[r²SCAN+rVV10] Hg2CdZnTe4 (I-42m): mean atomic volume = 32.9 Å³ per atom
[GGA-PBEsol] intermetallic ReRuAl (P4mm): mean atomic volume = 13.7 Å³ per atom
[r²SCAN+rVV10] copper scandium selenide (Cu9Sc5Se12) (Pm): mean atomic volume = 19.4 Å³ per atom
[r²SCAN+rVV10] platinum telluride (PtTe4) (P4/m): mean atomic volume = 28.1 Å³ per atom
[HSE06+D3] LiAlP2Se6 (P-31c): mean atomic volume = 21.5 Å³ per atom
[r²SCAN] scandium zirconium nitride (Sc6ZrN7) (R-3m): mean atomic volume = 11.5 Å³ per atom
[HSEsol] lanthanum actinium silicide (LaAc3Si3) (R3c): mean atomic volume = 30.9 Å³ per atom
[r²SCAN+rVV10] InAl5Sb6 (Cm): mean atomic volume = 30.5 Å³ per atom
[optB86b-vdW] Br1 O1 Rh1 (Pmmn): mean atomic volume = 17.8 Å³ per atom
[r²SCAN+rVV10] ZnGaSbTe (R3m): mean atomic volume = 28.3 Å³ per atom
[r²SCAN+rVV10] In1 P1 S1 Si1 (Pmn21): mean atomic volume = 20.7 Å³ per atom
[HSE06+D3] Ga1 I1 Sb1 (Pnna): mean atomic volume = 32.4 Å³ per atom
[GGA-PBEsol] scandium tin nitride (Sc3SnN) (Pm-3m): mean atomic volume = 17.1 Å³ per atom
[r²SCAN] L12 Fe3Ga (Pm-3m): mean atomic volume = 12.1 Å³ per atom; vs measured: volume = 12.45 Å³/atom (diffraction)
[r²SCAN] BaMg(TeO3)2 (R-3): mean atomic volume = 16.6 Å³ per atom
[HSEsol] PbBi2MgTi2O9 (P1): mean atomic volume = 13.1 Å³ per atom